Simulation summary

Task: estimate the TASK result for In2AsP (#115).
Answer: calculated TASK lowest direct band gap minus fundamental band gap 0.00 eV

Task: estimate the r²SCAN result for MgTm2Ge2 (#127).
Answer: width of the hyperbolic energy window 0.00 eV, C* value in CIELAB colour space 2, L* value 75, a* value -2, b* 1 and minimum plasma energy over polarizations 2.50 eV

Q: What does r2SCAN+U+rVV10 give for Fe5Cu2Li5O12 (#44)?
A: The volume is 9.0 Å³ per atom.

Task: estimate the r²SCAN result for GaFeMgO4 (#74).
Answer: magnetic moment 0.00 μ_B/atom

Task: estimate the r2SCAN+rVV10 result for germanium ditelluride (GeTe2) (#164).
Answer: E_f 0.05 eV/atom

Q: What does r2SCAN+rVV10 give for Cu2Sr4O7 (#65)?
A: The E_f is -2.12 eV/atom.

Q: What does r2SCAN+rVV10 give for Au3Sc5 (#193)?
A: The density is 8.29 g/cm^3, the decomposition energy (negative if stable) is 59 meV atom⁻¹, the energy of cohesion is 4.74 eV/atom and the DOS(E_F) is 1.27 per eV per atom.

Task: estimate the r²SCAN result for Zr3HfN2 (#164).
Answer: density 8.24 g/cm^3, decomposition energy (negative if stable) 29 meV atom⁻¹, energy of cohesion 6.85 eV/atom and DOS(E_F) 0.68 per eV per atom

Task: estimate the r2SCAN+rVV10 result for Mo6CaTe8 (#148).
Answer: magnetic moment 0.00 μ_B/atom

Task: estimate the r²SCAN result for Sn3Hg3Dy2 (#47).
Answer: r2SCAN plasma frequency 5.67 eV, electrical resistivity of a square nanowire 8 nm wide at 300 K (r2SCAN) 40.3 μΩ cm, phonon contribution to the resistivity at 77 K (Ziman formula, r2SCAN meta-GGA) 6.21 μΩ cm, Drude relaxation time at 300 K 5.54 fs, temperature coefficient of the phonon-limited resistivity at 300 K in r2SCAN 0.340 % per K and ρ_max/ρ_min over crystal directions in r2SCAN 1.17

Task: estimate the HSE06 result for LuGaO3 (P63cm).
Answer: calculated band gap 4.62 eV

Task: estimate the r2SCAN+rVV10 result for the (11-20) surface of MgZn7O8 (P3m1).
Answer: surface formation energy 1.40 J/m2

Task: estimate the r²SCAN result for Ir3Ba4O10 (#14).
Answer: volume 15.0 Å³ per atom
As measured, it has a volume of 15.01 Å³/atom (diffraction).

Q: What does r2SCAN+DMFT on the frontier bands at 600 K with U = 1.9 eV and J = 0.29 eV, paramagnetic give for RuMgO4 (#13) (u: 1.9, j: 0.29, bands: r2scan, kelvin: 600)?
A: The single-axis long-lived local moment of the paramagnetic phase with the frontier bands treated in DMFT is 1.9 μ_B.

Q: What does r2SCAN+rVV10 give for Bi4Ba9H (#87)?
A: The calculated band gap is 0.00 eV.

Q: What does r2SCAN+rVV10 give for RhGeAs (#14)?
A: The G-modulus is 82 GPa and the Young's modulus is 208 GPa.

Task: estimate the r2SCAN+rVV10 result for the (110) surface of Zn3MnSe4 (P-43m).
Answer: surface formation energy 0.58 J/m2

Task: estimate the r2SCAN+rVV10 with the gap of HSE06, with independent particles result for TlBiSe2 (R-3m).
Answer: film extinction coefficient at 193 nm 1.42 and refractive index n of the film at 193 nm 0.75

Task: estimate the r²SCAN result for Ir5Mn (#10).
Answer: width of the hyperbolic energy window 0.00 eV, C* value in CIELAB colour space 1, L* value 87, a* value 1, b* 1 and minimum plasma energy over polarizations 3.83 eV

Q: What does r2SCAN+U give for NbCrRa2O6 (#194)?
A: The bulk elastic modulus is 140 GPa.

Task: estimate the r2SCAN+U result for V3SnO9 (#2) (remark: the magnetic order is undecided).
Answer: magnetic moment 0.08 μ_B/atom

Q: What does DD-r2SCANH with spin-orbit coupling give for CdLi2GeS4 (#31)?
A: The DD-r²SCANH direct–fundamental gap difference E_g,dir − E_g is 0.00 eV.

Task: estimate the ensemble Monte Carlo (on r2SCAN's valleys corrected by HSE06) result for Zn2SiO4-III (Pnma).
Answer: average electron transit velocity for the first 50 nm traveled in a 300 kV/cm field 1.41 10⁷ cm/s and electron v_d (300 kV/cm) 1.46 10⁷ cm/s

Q: What does r2SCAN+rVV10 give for a (10-11)-oriented surface of GaInS3 (#169)?
A: The surface formation energy is 0.57 J/m2.

Task: estimate the r²SCAN result for MnLuSi (#62).
Answer: calculated band gap 0.00 eV

Q: What does r2SCAN+rVV10 give for zircon-type YAsO4 (I41/amd)?
A: The magnetic moment is 0.00 μ_B/atom.

Q: What does HSE06 give for CuMg2AlSe4 (Pmn21)?
A: The calculated band gap is 2.79 eV.

Task: estimate the r²SCAN result for lanthanum gallium germanate (La3Ga5GeO14) (#150).
Answer: bulk elastic modulus 147 GPa

Q: What does HSE06 give for Dy2PbTe4 (#10) (remark: 4f levels left out)?
A: The calculated minimum direct band gap is 1.74 eV.

Task: estimate the LDA result for Ru3Co (#194).
Answer: volume 12.3 Å³ per atom

Q: What does r2SCAN+rVV10 give for LaCuSi (P63/mmc)?
A: The volume is 21.3 Å³ per atom.
In the lab, it shows a volume of 21.41 Å³/atom (diffraction).

Q: What does r²SCAN give for InKRb2F6 (#225)?
A: The magnetic moment is 0.00 μ_B/atom.